DFT results

1. GeSi3 (space group R3m), (11-20) surface, 3.9 Å film, hydrogen-capped: HSE06@PBE theoretical minimum direct band gap 2.838 eV
2. WMoO4 (space group Cm): r²SCAN theoretical minimum direct band gap 1.521 eV
3. WMoTe4 (space group C2/m): PBEsol theoretical minimum direct band gap 0.915 eV
4. titania(B), (110) surface plane, 7.2 Å film: HSEsol theoretical minimum direct band gap 4.445 eV [lab value: bulk TiO2 (anatase, I41/amd): smallest direct gap 3.5 eV]
5. wurtzite cadmium(II) telluride (112̄0) surface, 4.7 Å film: HSE06@PBE theoretical minimum direct band gap 2.875 eV [lab value: CdTe (P63mc): band gap 1.47 eV (film, UV-Vis absorption)]
6. lithium hexafluoroaurate (space group R3̄): HSE06@PBE theoretical minimum direct band gap 4.338 eV
7. Zn₄SSeTe₂ (010) surface (space group Cm), 10.4 Å film: HSE06@PBE theoretical minimum direct band gap 2.589 eV
8. chalcopyrite CuInS2 (space group I-42d), (110) surface, 3.9 Å film: PBE theoretical minimum direct band gap 1.485 eV [lab value: bulk CuInS2 (I-42d): band gap 1.53 eV (bulk)]
9. gray As (space group R-3m), sheet, 2 layers: r2SCAN+rVV10 theoretical minimum direct band gap 0.728 eV [lab value: bulk As (orthorhombic, Cmce): band gap 0.3 eV (approximate, electrical gap, conductivity vs temperature)]
10. SnGe3 (space group R3m), (11-20) surface, 12.7 Å film, hydrogen-capped: RPBE theoretical minimum direct band gap 0.274 eV
11. β-lead monoxide (space group Pbcm), 2D sheet, 2 layers: r2SCAN+rVV10 theoretical minimum direct band gap 3.061 eV [lab value: bulk PbO (P4/nmm): smallest direct gap 2.84 eV (300 K, optical absorption)]
12. Ga₃NAs₂ (100) surface (space group Imm2), 5.7 Å film: r²SCAN theoretical minimum direct band gap 1.255 eV
13. Al₃P₂As (100) surface (space group Imm2), 7.8 Å film: HSE06 theoretical minimum direct band gap 2.362 eV
14. zinc blende gallium(III) phosphide (110) surface, 11.5 Å film: PBEsol theoretical minimum direct band gap 1.645 eV [lab value: bulk GaP (F-43m): smallest direct gap 2.78 eV (E0 end point of the alloy series)]
15. CdCl2 (space group R-3m): GLLB-SC theoretical minimum direct band gap 6.119 eV [lab value: band gap 6.4 eV (single crystal, near-normal-incidence reflectance)]
16. AlGaN₂ (space group P3m1): LDA theoretical minimum direct band gap 2.772 eV
17. ZrTiO4 (space group Pmc21), (110) surface, 10.7 Å film: PBEsol theoretical minimum direct band gap 3.180 eV [lab value: bulk ZrTiO4 (alloy, Pbcn): band gap 3.65 eV (diffuse reflectance at room temperature)]
18. Mg2Zn4S3Te3 (space group Cm), (010) surface, 18.5 Å film: r²SCAN theoretical minimum direct band gap 1.873 eV
19. LiAgCl₂ (space group R3̄m): HSE06@PBE theoretical minimum direct band gap 4.591 eV
20. Ga₃P₂As (100) surface (space group I4̄m2), 5.8 Å film: PBE theoretical minimum direct band gap 0.751 eV
21. GaCu₂ScO₄ (112̄0) surface (space group P3̄m1), 4.6 Å film: r²SCAN theoretical minimum direct band gap 1.136 eV
22. ScInN2 (space group R-3m), (11-20) surface, 9.8 Å film: PBE theoretical minimum direct band gap 0.472 eV
23. GeSb2S2Te2 (space group R3m), sheet, 2 layers: r2SCAN+rVV10 (remark: doubtful: the gap is so narrow that the bands may be crossed or inverted) theoretical minimum direct band gap 0.124 eV
24. InSe (space group R3m), sheet, 2 layers: LDA theoretical minimum direct band gap 1.085 eV [lab value: bulk InSe (rhombohedral, R3m): smallest direct gap 1.35 eV]